With PET-OMAD-S (machine-learned potential), we obtain for HfMo$_2$Si$_6$ (C222) a mean atomic volume of 14.0 Å^3/atom.
Calculations on InGa$_2$AlSb$_4$ (Cm) (at 4.5 GPa) with PET-OMat-S (machine-learned potential) yield a mean atomic volume of 29.0 Å^3/atom.
Calculations on TaO (Pm-3m) with WC yield a mean atomic volume of 12.4 Å^3/atom. As measured, TaO (Fm-3m) has a volume of 10.50 Å³/atom (diffraction).
Calculations on CsAsF6 (R-3) with DFT-PBEsol yield a mean atomic volume of 17.9 Å^3/atom.